Relaxed structures from a DFT study of interstitial B in Si3N4 (P63/m)

They can include metastable forms and reference structures, such as a clean host or a free molecule. Learned potentials proposed many of the starting structures, and made any amorphous part.

A periodic cell (BN48Si36, charge -5), relaxed in r2SCAN with forces of up to 0.38 eV/Å left:
85
Lattice="3.8028 -6.5866 5.8122 -7.6055 0 5.8122 -3.8028 -6.5866 -5.8122" pbc="T T T"
N -6.206 -6.371 -2.155
N -2.416 -4.508 -2.205
N -2.872 -8.712 -2.143
Si -1.503 -7.629 -2.116
N -1.053 -11.03 -0.742
Si -3.658 -9.253 -0.696
N -5.237 -8.548 -0.715
N -1.64 -6.673 -0.7
Si -6.292 -5.427 -0.702
Si -1.617 -4.976 -0.724
N -4.826 -4.438 -0.722
N -1.336 -1.923 -0.735
N -8.688 -6.809 -0.549
Si -0.203 -10.502 0.734
N -2.896 -8.732 0.733
Si -1.45 -7.705 0.739
Si -4.034 -3.913 0.729
N -3.76 -2.229 0.663
Si -2.205 -1.508 0.71
N -7.566 -8.807 0.825
B 0.031 -8.719 0.758
Si -6.004 -8.073 0.777
Si -8.919 -7.732 0.805
N -6.168 -6.354 0.764
N -2.417 -4.523 0.754
Si -9.212 -5.035 2.136
Si -2.502 -12.028 2.192
N -1.051 -11.088 2.201
N -3.873 -10.982 2.214
Si -3.634 -9.271 2.193
N -5.137 -8.44 2.196
N -9.083 -6.748 2.233
N -1.576 -6.707 2.212
Si -6.22 -5.459 2.247
Si 1.39 -5.367 2.21
Si -1.63 -5.005 2.224
N -7.597 -4.38 2.195
N -4.816 -4.407 2.205
N -0.022 -4.344 2.217
Si -7.316 -2.664 2.209
Si 0.186 -2.628 2.2
N -1.398 -1.933 2.187
Si -5.515 -11.716 2.346
Si -0.248 -10.478 3.605
N -2.726 -8.832 3.615
N -7.777 -8.617 3.614
Si 1.605 -8.09 3.597
Si -1.389 -7.735 3.585
N 1.335 -6.367 3.625
N -3.853 -2.125 3.618
Si -2.282 -1.499 3.647
Si -5.293 -0.882 3.648
Si -7.841 -10.328 3.708
N -6.105 -10.305 3.735
N 0.004 -8.761 3.705
Si -6.05 -8.385 3.73
N -6.218 -6.4 3.681
N -2.45 -4.533 3.688
Si -4.049 -3.805 3.66
N -6.501 -2.21 3.666
Si -5.515 -11.689 4.96
N -1.443 -6.799 5.045
N -3.84 -10.963 5.088
Si -3.555 -9.261 5.1
N -4.966 -8.322 5.139
Si -6.207 -5.416 5.087
Si 1.364 -5.425 5.084
Si -1.637 -5.08 5.141
N -7.607 -4.354 5.109
N -0.041 -4.393 5.111
N -4.832 -4.342 5.11
Si -7.352 -2.64 5.09
N -6.269 -11.335 6.51
Si -1.309 -7.759 6.494
N 1.407 -6.38 6.524
N -2.682 -8.822 6.553
Si -5.929 -7.999 6.559
N -6.089 -6.239 6.577
N -2.482 -4.683 6.597
Si -4.016 -3.913 6.597
N -6.578 -2.137 6.574
N -1.107 -6.809 7.827
N -5.019 -8.435 8.031
N -4.837 -4.333 8.067
N -2.525 -5.976 9.46

A periodic cell (BN48Si36, charge -4, atomic moments summing to 0.5 μB), relaxed in r2SCAN with forces of up to 0.43 eV/Å left:
85
Lattice="3.8028 -6.5866 5.8122 -7.6055 0 5.8122 -3.8028 -6.5866 -5.8122" pbc="T T T"
N -6.198 -6.367 -2.157
N -2.418 -4.517 -2.201
N -2.874 -8.711 -2.146
Si -1.509 -7.632 -2.109
N -1.044 -11.031 -0.742
Si -3.667 -9.254 -0.702
N -5.244 -8.552 -0.717
N -1.636 -6.671 -0.696
Si -6.292 -5.425 -0.704
Si -1.615 -4.969 -0.719
N -4.831 -4.425 -0.724
N -1.345 -1.931 -0.733
N -8.682 -6.813 -0.549
N -3.765 -2.228 0.628
Si -0.209 -10.563 0.733
N -2.9 -8.73 0.731
B 0.021 -8.723 0.734
Si -1.502 -7.671 0.737
Si -4.035 -3.913 0.73
Si -2.209 -1.507 0.712
Si -6.004 -8.066 0.772
Si -8.921 -7.736 0.803
N -6.163 -6.349 0.76
N -2.419 -4.527 0.757
N -7.564 -8.805 0.862
Si -9.202 -5.048 2.145
Si -2.505 -12.03 2.191
N -1.052 -11.073 2.201
N -3.868 -10.98 2.212
Si -3.637 -9.273 2.194
N -5.132 -8.431 2.187
N -9.063 -6.762 2.24
N -1.557 -6.715 2.212
Si -6.216 -5.456 2.244
Si 1.39 -5.357 2.215
Si -1.629 -5.003 2.225
N -7.598 -4.38 2.196
N -4.818 -4.399 2.205
N -0.022 -4.345 2.216
Si -7.322 -2.666 2.21
Si 0.18 -2.626 2.197
N -1.407 -1.94 2.186
Si -5.51 -11.714 2.344
Si -0.247 -10.487 3.611
N -2.735 -8.824 3.62
N 0.004 -8.758 3.595
Si 1.614 -8.082 3.611
Si -1.401 -7.73 3.597
N 1.345 -6.363 3.628
N -3.857 -2.127 3.619
Si -2.286 -1.497 3.645
Si -5.292 -0.885 3.648
Si -7.828 -10.345 3.702
N -6.096 -10.303 3.71
Si -6.038 -8.38 3.71
N -6.213 -6.402 3.678
N -2.451 -4.544 3.687
Si -4.046 -3.807 3.66
N -6.513 -2.203 3.661
N -7.771 -8.621 3.751
Si -5.504 -11.698 4.96
N -1.432 -6.801 5.047
N -3.843 -10.962 5.087
Si -3.558 -9.264 5.103
N -4.986 -8.337 5.134
Si -6.205 -5.41 5.082
Si 1.363 -5.423 5.087
Si -1.635 -5.08 5.141
N -7.606 -4.354 5.111
N -0.038 -4.392 5.111
N -4.832 -4.338 5.113
Si -7.352 -2.639 5.09
N -6.265 -11.343 6.518
Si -1.313 -7.757 6.499
N 1.417 -6.377 6.524
N -2.697 -8.809 6.555
Si -5.888 -7.977 6.557
N -6.092 -6.239 6.58
N -2.48 -4.687 6.595
Si -4.01 -3.912 6.597
N -6.582 -2.133 6.572
N -1.098 -6.808 7.831
N -5.046 -8.448 8.03
N -4.837 -4.324 8.068
N -2.522 -5.972 9.462

A periodic cell (BN48Si36, charge -3), relaxed in r2SCAN with forces of up to 0.43 eV/Å left:
85
Lattice="3.8028 -6.5866 5.8122 -7.6055 0 5.8122 -3.8028 -6.5866 -5.8122" pbc="T T T"
N -6.177 -6.351 -2.172
N -2.426 -4.516 -2.195
N -2.859 -8.734 -2.137
Si -1.524 -7.638 -2.029
N -1.029 -11.123 -0.75
Si -3.67 -9.273 -0.695
N -5.243 -8.55 -0.715
N -1.711 -6.629 -0.677
Si -6.274 -5.418 -0.715
Si -1.632 -4.938 -0.704
N -4.831 -4.404 -0.734
N -1.364 -1.939 -0.744
N -8.672 -6.862 -0.512
B -0.015 -8.708 0.132
N -3.778 -2.218 0.622
Si -0.205 -10.57 0.681
N -2.879 -8.753 0.731
Si -1.521 -7.662 0.712
Si -4.045 -3.901 0.736
Si -2.217 -1.512 0.714
Si -5.98 -8.045 0.777
Si -8.914 -7.771 0.849
N -6.165 -6.333 0.751
N -2.429 -4.512 0.775
N -7.537 -8.808 0.975
Si -2.491 -12.01 2.176
N -3.853 -10.965 2.21
N -1.044 -11.01 2.162
Si -3.618 -9.263 2.197
N -5.071 -8.35 2.18
N -1.503 -6.743 2.191
Si -6.214 -5.45 2.241
Si 1.381 -5.359 2.22
Si -9.188 -5.071 2.189
Si -1.629 -5.015 2.224
N -7.6 -4.384 2.207
N -4.824 -4.393 2.212
N -0.028 -4.351 2.218
Si -7.354 -2.664 2.194
Si 0.175 -2.634 2.203
N -1.407 -1.941 2.187
N -9.006 -6.807 2.3
Si -5.503 -11.654 2.365
N -6.13 -10.216 3.518
N 0.004 -8.759 3.503
Si -0.246 -10.481 3.598
N -2.713 -8.836 3.622
Si 1.606 -8.089 3.592
Si -1.395 -7.734 3.598
N 1.34 -6.378 3.619
N -6.561 -2.159 3.646
N -3.859 -2.122 3.633
Si -2.284 -1.489 3.642
Si -7.813 -10.411 3.724
Si -5.991 -8.359 3.696
N -6.235 -6.412 3.677
N -2.459 -4.573 3.685
Si -4.043 -3.809 3.666
Si -5.305 -0.877 3.652
N -7.769 -8.639 4.264
N -1.424 -6.81 5.045
Si -5.444 -11.78 5.053
N -3.847 -10.97 5.086
Si -3.537 -9.271 5.096
N -4.949 -8.336 5.102
Si 1.346 -5.455 5.085
Si -6.214 -5.402 5.086
Si -1.641 -5.093 5.144
N -0.042 -4.406 5.111
N -7.612 -4.346 5.113
N -4.838 -4.324 5.125
Si -7.363 -2.628 5.09
Si -5.904 -7.979 6.482
Si -1.327 -7.746 6.513
N 1.408 -6.385 6.533
N -6.252 -11.348 6.558
N -2.706 -8.809 6.557
N -6.098 -6.246 6.585
N -2.481 -4.695 6.594
Si -4.001 -3.916 6.617
N -6.586 -2.133 6.58
N -1.143 -6.792 7.848
N -5.127 -8.499 7.973
N -4.855 -4.301 8.086
N -2.485 -5.905 9.521

A periodic cell (BN96Si72, charge -3), relaxed in r2SCAN with forces of up to 0.16 eV/Å left:
169
Lattice="0 13.1731 0 11.4083 6.5866 0 -3.8028 6.5866 -11.6244" pbc="T T T"
B 7.571 17.605 -11.487
Si -2.122 11.736 -10.984
Si 7.433 15.745 -10.971
N -2.422 8.373 -10.875
N 1.07 10.933 -10.893
N 3.807 10.987 -10.907
Si 5.402 11.648 -10.898
Si 2.42 12.008 -10.911
N 5.184 13.364 -10.895
N -2.306 13.468 -10.878
N 1.377 15.077 -10.887
Si -0.198 15.785 -10.873
N -2.761 17.588 -10.865
N 4.682 17.627 -10.88
Si 1.598 18.215 -10.869
Si 6.087 18.669 -10.919
N 1.488 19.946 -10.87
N 5.196 21.847 -10.855
Si 3.579 22.452 -10.889
N 0.059 17.463 -10.753
Si -1.289 18.512 -10.79
Si 0.214 10.473 -9.461
N -1.346 11.23 -9.471
N 2.39 12.947 -9.457
Si 5.191 14.324 -9.454
N 6.602 15.321 -9.467
Si -1.573 8.036 -9.432
N 0.008 8.753 -9.439
N 2.797 8.758 -9.428
N 6.248 11.22 -9.438
Si -2.402 14.356 -9.429
Si 2.213 14.666 -9.428
N -0.998 15.353 -9.389
N 3.801 15.352 -9.435
Si 3.984 17.072 -9.424
N 2.41 17.768 -9.394
N 6.127 19.585 -9.431
Si 1.402 20.899 -9.435
Si 6.015 21.312 -9.428
N 7.612 21.968 -9.414
Si 7.828 23.683 -9.425
N -1.345 6.322 -9.348
N 7.616 17.567 -8.099
N -2.418 8.532 -7.986
Si 3.602 9.261 -7.979
N 1.027 10.974 -8.004
N 3.818 10.971 -8.016
Si -2.195 11.67 -8.029
Si 5.406 11.656 -7.987
Si 2.426 11.999 -8.013
N -2.388 13.393 -7.977
N 5.225 13.378 -7.995
N 1.388 15.118 -7.97
Si 7.41 15.837 -8.03
N 4.829 17.563 -7.988
Si 1.597 18.241 -7.952
Si 6.217 18.601 -8.014
N 1.416 19.965 -7.973
N 5.191 21.747 -7.965
N 8.634 24.165 -7.958
Si -1.362 5.409 -7.906
Si -0.183 15.84 -7.941
N 0.018 17.553 -7.878
N -1.371 11.219 -6.56
N 2.419 12.937 -6.585
N 6.605 15.36 -6.562
N 6.217 19.544 -6.553
N -1.405 6.376 -6.469
Si 1.37 7.758 -6.532
Si -1.59 8.102 -6.52
N 2.787 8.75 -6.54
N -0.009 8.796 -6.545
Si 0.218 10.51 -6.54
Si 7.826 10.498 -6.509
N 6.248 11.204 -6.538
Si 5.2 14.329 -6.541
Si 2.212 14.653 -6.493
N -1.009 15.378 -6.489
N 3.807 15.354 -6.532
Si 4.027 17.067 -6.526
N 2.457 17.81 -6.518
Si 9.012 20.93 -6.519
Si 6.028 21.27 -6.526
N 7.616 21.954 -6.513
N 3.838 10.926 -5.16
Si 1.655 5.127 -5.054
N 1.363 6.829 -5.093
N 5.176 8.516 -5.082
Si 3.595 9.234 -5.079
N 1.039 11.005 -5.099
N 8.629 11.004 -5.051
Si 5.396 11.652 -5.086
Si 2.486 12.004 -5.115
N 5.266 13.38 -5.103
N 1.359 15.092 -5.074
N 8.987 15.149 -5.074
Si 7.395 15.847 -5.089
N 4.888 17.542 -5.111
N 7.633 17.567 -5.109
Si 9.221 18.253 -5.092
Si 6.245 18.597 -5.097
N 9.034 19.979 -5.073
Si -1.366 5.435 -5.005
Si -0.167 15.859 -5.014
N 0.044 4.424 -4.943
N 2.656 12.981 -3.793
N 2.624 4.886 -3.686
N -1.058 2.239 -3.588
N 6.197 6.37 -3.64
Si 1.382 7.71 -3.589
Si 5.997 8.095 -3.617
N 0.016 8.799 -3.622
N 2.783 8.751 -3.627
N 7.587 8.782 -3.622
Si 0.254 10.52 -3.622
Si 7.788 10.502 -3.61
N 6.208 11.193 -3.631
N 9.965 12.984 -3.562
Si 5.128 14.33 -3.638
Si 9.832 14.731 -3.609
N 6.58 15.342 -3.647
N 3.786 15.399 -3.618
Si 4.047 17.1 -3.643
N 10.059 17.799 -3.648
Si 8.985 20.934 -3.616
Si 2.12 14.757 -3.462
N 1.401 3.042 -2.559
Si 1.61 4.791 -2.193
Si 6.24 5.416 -2.189
N 1.346 6.731 -2.172
N 5.156 8.56 -2.175
Si 3.568 9.337 -2.178
N 1.035 11.045 -2.175
N 3.748 11.026 -2.207
N 8.557 11.018 -2.151
Si 5.324 11.65 -2.183
Si 2.316 12.306 -2.184
N 5.259 13.384 -2.184
N 8.989 15.245 -2.19
Si 7.368 15.857 -2.191
N 4.91 17.508 -2.189
N 7.623 17.565 -2.186
Si 9.216 18.23 -2.191
N 8.958 19.94 -2.202
Si -0.21 2.757 -2.139
Si 9.89 12.124 -2.054
N 1.406 13.924 -2.083
N -0.177 4.515 -1.581
Si 1.387 7.73 -0.756
N 10.416 8.594 -0.773
Si 4.056 3.868 -0.743
N 2.618 4.761 -0.75
N 6.188 6.366 -0.74
Si 8.975 7.703 -0.744
Si 5.998 8.087 -0.733
N 0.008 8.811 -0.721
N 2.786 8.777 -0.725
N 7.594 8.761 -0.725
Si 0.256 10.53 -0.729
Si 7.749 10.485 -0.709
N 6.166 11.165 -0.727
N 9.707 13.123 -0.685
Si 5.174 14.299 -0.72
Si 2.238 14.465 -0.688
Si 9.791 14.814 -0.71
N 3.785 15.334 -0.722
N 6.592 15.338 -0.718
N 10.054 17.806 -0.723
N 2.769 12.836 -0.514

A periodic cell (BN96Si72, charge -5), relaxed in r2SCAN:
169
Lattice="0 13.1731 0 11.4083 6.5866 0 -3.8028 6.5866 -11.6244" pbc="T T T"
N -2.443 8.345 -10.939
N 1.113 10.916 -10.894
N 3.827 10.989 -10.913
Si -2.121 11.74 -10.909
Si 5.418 11.66 -10.918
Si 2.437 12.008 -10.916
N 5.178 13.37 -10.914
N -2.283 13.498 -10.885
N 1.373 15.092 -10.891
Si -0.203 15.815 -10.888
Si 7.451 15.809 -10.928
N -2.746 17.608 -10.897
N 4.7 17.635 -10.906
B 7.651 17.592 -10.91
Si 1.607 18.223 -10.889
Si -1.283 18.581 -10.87
Si 6.183 18.623 -10.917
N 1.498 19.95 -10.882
N 5.203 21.833 -10.891
Si 3.59 22.448 -10.912
N 0.054 17.498 -10.803
Si -1.578 8.054 -9.511
N 0.019 8.76 -9.457
N 6.264 11.238 -9.457
N 2.394 12.954 -9.461
Si 5.188 14.311 -9.453
Si 4.01 17.078 -9.452
Si 1.405 20.903 -9.451
Si 7.846 23.698 -9.457
N -1.337 6.34 -9.393
Si 0.262 10.476 -9.449
N -1.219 11.31 -9.415
Si -2.406 14.363 -9.443
Si 2.215 14.677 -9.434
N 6.602 15.244 -9.44
N -1.001 15.373 -9.403
N 3.801 15.353 -9.441
N 2.422 17.767 -9.414
N 6.072 19.622 -9.429
Si 6.012 21.322 -9.443
N 2.812 21.926 -9.442
N 7.613 21.989 -9.427
Si 7.415 15.853 -8.051
Si -1.353 5.425 -7.958
N -2.4 8.556 -8.036
Si 3.606 9.264 -7.99
N 1.091 10.938 -7.984
N 3.829 10.973 -8.03
Si -2.183 11.665 -8.035
Si 5.415 11.652 -8.003
Si 2.446 12.004 -8.016
N -2.401 13.398 -7.99
N 5.189 13.362 -7.991
N 1.39 15.122 -7.967
Si -0.184 15.849 -7.962
N 4.842 17.559 -8.001
Si 1.607 18.238 -7.972
Si 6.24 18.606 -8.04
N 1.426 19.963 -7.986
N 5.205 21.787 -7.97
N 8.646 24.17 -7.983
N 0.023 17.56 -7.93
N 7.631 17.573 -7.921
Si -1.588 8.122 -6.569
N 0.007 8.791 -6.553
N -1.341 11.237 -6.552
N 6.264 11.208 -6.558
N 2.418 12.945 -6.586
Si 5.209 14.327 -6.551
N 6.609 15.352 -6.572
N 6.194 19.549 -6.557
N -1.412 6.392 -6.52
Si 1.38 7.743 -6.536
N 2.802 8.731 -6.548
Si 0.235 10.508 -6.543
Si 7.837 10.496 -6.536
Si 2.22 14.664 -6.487
N -1.007 15.36 -6.516
N 3.813 15.356 -6.533
Si 4.032 17.073 -6.541
N 2.455 17.803 -6.529
Si 9.007 20.92 -6.535
Si 6.03 21.271 -6.54
N 7.62 21.954 -6.529
N 3.857 10.908 -5.195
N 0.018 4.41 -5.088
Si 1.62 5.091 -5.061
Si -1.373 5.449 -5.056
N 1.385 6.808 -5.092
N 5.194 8.521 -5.085
Si 3.609 9.22 -5.09
N 1.058 10.997 -5.099
N 8.633 10.997 -5.08
Si 5.41 11.648 -5.105
Si 2.508 11.982 -5.135
N 5.284 13.374 -5.115
N 1.364 15.105 -5.053
N 8.994 15.202 -5.125
Si 7.391 15.862 -5.108
N 4.854 17.556 -5.098
N 7.623 17.581 -5.075
Si 9.223 18.248 -5.096
Si 6.229 18.602 -5.1
N 9.034 19.976 -5.083
Si -0.184 15.856 -5.047
N 2.74 12.944 -3.821
N 2.504 4.728 -3.662
N 0.016 8.793 -3.65
N 9.89 13.036 -3.654
Si 9.817 14.755 -3.656
N 6.58 15.345 -3.661
N -1.011 2.208 -3.606
N 6.196 6.377 -3.644
Si 1.385 7.701 -3.587
Si 6.019 8.101 -3.622
N 2.792 8.745 -3.643
N 7.612 8.78 -3.637
Si 0.264 10.509 -3.628
Si 7.801 10.503 -3.628
N 6.214 11.187 -3.649
Si 5.136 14.32 -3.645
N 3.771 15.363 -3.624
Si 4.008 17.067 -3.636
N 10.069 17.804 -3.648
Si 9.019 20.933 -3.624
Si 2.118 14.63 -3.478
N -0.164 4.54 -2.287
Si 6.231 5.417 -2.197
N 1.384 6.753 -2.167
N 5.165 8.56 -2.186
Si 3.574 9.334 -2.191
N 1.069 10.983 -2.191
N 3.765 11.017 -2.224
N 8.552 11.035 -2.178
Si 5.337 11.652 -2.195
Si 9.917 12.127 -2.165
Si 2.327 12.278 -2.196
N 5.279 13.382 -2.193
N 1.311 13.765 -2.19
N 8.994 15.242 -2.21
Si 7.373 15.855 -2.197
N 4.889 17.525 -2.207
N 7.623 17.57 -2.184
Si 9.221 18.24 -2.195
N 8.973 19.951 -2.202
Si -0.216 2.824 -2.133
N 1.523 2.867 -2.104
Si 1.571 4.762 -2.112
Si 2.116 14.628 -0.88
Si 1.404 7.731 -0.757
N 10.383 8.696 -0.767
Si 4.05 3.889 -0.733
N 2.652 4.838 -0.698
N 6.185 6.37 -0.744
Si 8.99 7.739 -0.749
Si 6.001 8.096 -0.737
N 0.013 8.807 -0.729
N 2.796 8.795 -0.737
N 7.59 8.773 -0.738
Si 0.266 10.518 -0.746
Si 7.771 10.503 -0.727
N 6.176 11.169 -0.743
N 9.791 13.073 -0.735
Si 5.14 14.309 -0.73
Si 9.81 14.768 -0.738
N 6.59 15.335 -0.732
N 3.788 15.358 -0.746
N 10.071 17.813 -0.738
N 2.77 12.923 -0.587

A periodic cell (BN96Si72, charge -4, atomic moments summing to 0.5 μB), relaxed in r2SCAN:
169
Lattice="0 13.1731 0 11.4083 6.5866 0 -3.8028 6.5866 -11.6244" pbc="T T T"
N -2.44 8.35 -10.931
N 1.094 10.931 -10.892
N 3.821 10.99 -10.91
Si 5.414 11.659 -10.913
Si -2.084 11.761 -10.905
Si 2.433 12.011 -10.913
N 5.187 13.374 -10.908
N -2.291 13.496 -10.878
N 1.374 15.093 -10.887
Si -0.201 15.816 -10.884
Si 7.44 15.753 -10.923
N -2.75 17.608 -10.893
N 4.694 17.637 -10.9
B 7.637 17.591 -10.919
Si 1.601 18.225 -10.886
Si -1.287 18.578 -10.864
Si 6.128 18.658 -10.912
N 1.496 19.952 -10.879
N 5.198 21.826 -10.883
Si 3.585 22.45 -10.906
N 0.05 17.498 -10.796
Si -1.573 8.048 -9.499
N 0.016 8.762 -9.454
N 6.258 11.234 -9.453
N 2.395 12.955 -9.457
Si 7.842 23.7 -9.451
N -1.341 6.338 -9.388
N 2.806 8.759 -9.437
Si 0.255 10.475 -9.447
N -1.248 11.295 -9.415
Si 5.182 14.312 -9.448
Si -2.405 14.371 -9.434
Si 2.212 14.676 -9.429
N 6.599 15.261 -9.437
N -0.999 15.372 -9.399
N 3.8 15.356 -9.438
Si 3.997 17.078 -9.442
N 2.417 17.77 -9.41
N 6.085 19.615 -9.424
Si 1.404 20.903 -9.447
Si 6.012 21.327 -9.437
N 7.611 21.988 -9.424
Si -1.357 5.423 -7.951
N -2.404 8.553 -8.028
Si 3.603 9.265 -7.986
N 1.074 10.951 -7.986
N 3.826 10.974 -8.026
Si -2.179 11.674 -8.018
Si 5.412 11.652 -7.998
Si 2.442 12.006 -8.012
N -2.399 13.401 -7.983
N 5.198 13.367 -7.989
N 1.389 15.123 -7.963
Si 7.414 15.842 -8.036
Si -0.183 15.85 -7.956
N 4.836 17.562 -7.996
N 7.626 17.574 -8.022
Si 1.602 18.242 -7.968
Si 6.225 18.611 -8.023
N 1.423 19.966 -7.983
N 5.2 21.776 -7.967
N 8.643 24.171 -7.979
N 0.021 17.56 -7.917
Si -1.588 8.118 -6.56
N 0.003 8.793 -6.551
N 6.259 11.207 -6.554
N 2.419 12.945 -6.582
N 6.606 15.361 -6.567
N 6.201 19.548 -6.552
N -1.411 6.389 -6.512
Si 1.378 7.747 -6.534
N 2.798 8.735 -6.545
Si 0.232 10.508 -6.538
Si 7.834 10.499 -6.532
N -1.351 11.231 -6.548
Si 5.205 14.328 -6.545
Si 2.218 14.663 -6.484
N -1.007 15.365 -6.51
N 3.812 15.357 -6.531
Si 4.026 17.073 -6.534
N 2.452 17.804 -6.526
Si 9.008 20.925 -6.526
Si 6.03 21.274 -6.534
N 7.619 21.956 -6.525
N 3.854 10.91 -5.189
Si 1.621 5.098 -5.062
Si -1.376 5.446 -5.051
N 1.381 6.811 -5.091
N 5.191 8.518 -5.082
Si 3.607 9.222 -5.087
N 1.053 11.001 -5.097
N 8.63 10.999 -5.074
Si 5.407 11.649 -5.1
Si 2.505 11.984 -5.129
N 5.286 13.376 -5.113
N 8.991 15.191 -5.114
Si 7.392 15.859 -5.1
N 4.854 17.558 -5.095
N 7.623 17.58 -5.097
Si 9.221 18.251 -5.088
Si 6.229 18.602 -5.093
N 9.036 19.978 -5.076
N 0.018 4.411 -5.048
N 1.363 15.104 -5.049
Si -0.182 15.856 -5.042
N 2.736 12.946 -3.814
N 2.511 4.738 -3.667
N 6.578 15.35 -3.656
N -1.015 2.217 -3.6
N 6.199 6.377 -3.639
Si 1.385 7.703 -3.586
Si 6.016 8.101 -3.619
N 2.79 8.745 -3.639
N 0.015 8.792 -3.644
N 7.61 8.782 -3.631
Si 0.26 10.508 -3.625
Si 7.796 10.505 -3.625
N 6.211 11.187 -3.644
N 9.906 13.026 -3.64
Si 5.136 14.319 -3.642
Si 9.819 14.75 -3.647
N 3.772 15.364 -3.621
Si 4.011 17.066 -3.635
N 10.064 17.8 -3.644
Si 9.015 20.935 -3.618
Si 2.119 14.633 -3.474
Si 6.23 5.419 -2.192
N 1.385 6.748 -2.165
N 5.165 8.56 -2.181
Si 3.574 9.333 -2.188
N 1.064 10.984 -2.187
N 3.76 11.017 -2.217
N 8.551 11.035 -2.171
Si 5.332 11.653 -2.192
Si 9.91 12.126 -2.154
Si 2.323 12.275 -2.193
N 5.278 13.383 -2.19
N 1.305 13.77 -2.184
N 8.99 15.233 -2.202
Si 7.371 15.855 -2.192
N 4.88 17.533 -2.199
N 7.621 17.57 -2.186
Si 9.219 18.24 -2.19
N 8.981 19.954 -2.195
Si -0.204 2.803 -2.14
N 1.531 2.87 -2.13
N -0.16 4.535 -2.15
Si 1.584 4.77 -2.134
Si 2.125 14.617 -0.878
Si 1.404 7.736 -0.758
N 10.389 8.701 -0.762
Si 4.046 3.884 -0.732
N 2.626 4.818 -0.698
N 6.188 6.372 -0.74
Si 8.986 7.738 -0.745
Si 6 8.097 -0.734
N 0.013 8.805 -0.724
N 2.796 8.791 -0.731
N 7.592 8.775 -0.731
Si 0.263 10.52 -0.742
Si 7.761 10.503 -0.726
N 6.172 11.171 -0.738
N 9.794 13.075 -0.724
Si 5.141 14.308 -0.727
Si 9.809 14.778 -0.731
N 6.586 15.34 -0.727
N 3.785 15.356 -0.741
N 10.065 17.809 -0.733
N 2.765 12.922 -0.581

A periodic cell (BN48Si36, charge -3), relaxed in HSE06 with forces of up to 0.20 eV/Å left:
85
Lattice="3.8028 -6.5866 5.8122 -7.6055 0 5.8122 -3.8028 -6.5866 -5.8122" pbc="T T T"
N -6.181 -6.352 -2.172
N -2.43 -4.517 -2.195
N -2.859 -8.735 -2.137
Si -1.521 -7.639 -2.026
N -1.025 -11.128 -0.751
Si -3.672 -9.272 -0.695
N -5.242 -8.546 -0.717
N -1.707 -6.627 -0.674
Si -6.276 -5.419 -0.714
Si -1.633 -4.934 -0.704
N -4.835 -4.404 -0.734
N -1.366 -1.943 -0.743
N -8.678 -6.869 -0.508
B -0.016 -8.712 0.13
N -3.779 -2.217 0.624
Si -0.202 -10.572 0.68
N -2.881 -8.748 0.73
Si -1.517 -7.664 0.713
Si -4.049 -3.899 0.737
Si -2.217 -1.515 0.715
Si -5.98 -8.046 0.776
N -6.163 -6.332 0.753
N -2.433 -4.512 0.776
Si -8.913 -7.777 0.853
N -7.535 -8.807 0.977
Si -2.496 -12.01 2.176
N -3.855 -10.963 2.211
N -1.045 -11.018 2.16
Si -3.62 -9.261 2.196
N -5.069 -8.342 2.178
N -1.503 -6.741 2.189
Si -6.214 -5.451 2.247
Si 1.383 -5.358 2.219
Si -9.187 -5.071 2.192
Si -1.631 -5.013 2.227
N -7.599 -4.385 2.207
N -4.826 -4.389 2.213
N -0.029 -4.353 2.219
Si -7.354 -2.664 2.194
Si 0.176 -2.637 2.203
N -1.406 -1.942 2.189
N -9.005 -6.808 2.302
Si -5.505 -11.645 2.374
N -6.133 -10.202 3.5
N 0.003 -8.762 3.503
Si -0.25 -10.481 3.596
N -2.714 -8.832 3.621
Si 1.606 -8.094 3.592
Si -1.392 -7.733 3.597
N 1.341 -6.382 3.616
N -6.564 -2.154 3.647
N -3.863 -2.117 3.632
Si -2.288 -1.492 3.642
Si -7.807 -10.407 3.724
Si -5.996 -8.371 3.689
N -6.23 -6.413 3.68
N -2.46 -4.57 3.686
Si -4.044 -3.803 3.667
Si -5.308 -0.871 3.652
N -7.769 -8.643 4.254
N -1.42 -6.808 5.044
Si -5.438 -11.791 5.06
N -3.851 -10.972 5.085
Si -3.54 -9.273 5.095
N -4.959 -8.347 5.099
Si 1.346 -5.457 5.082
Si -6.21 -5.399 5.083
Si -1.64 -5.089 5.143
N -0.039 -4.405 5.109
N -7.612 -4.348 5.112
N -4.835 -4.321 5.128
Si -7.362 -2.63 5.09
Si -5.908 -7.982 6.48
Si -1.328 -7.745 6.512
N 1.409 -6.386 6.533
N -6.247 -11.349 6.557
N -2.709 -8.809 6.554
N -6.093 -6.245 6.582
N -2.473 -4.692 6.597
Si -3.994 -3.915 6.62
N -6.586 -2.138 6.581
N -1.154 -6.788 7.847
N -5.129 -8.501 7.971
N -4.852 -4.301 8.088
N -2.462 -5.901 9.525
